Simulation summary

## CuPt7 (space group Fm-3m)
PET-OMat-S (machine-learned potential) results
volume: 15.2 Å³ per atom
lab value: volume 14.77 Å³/atom (diffraction)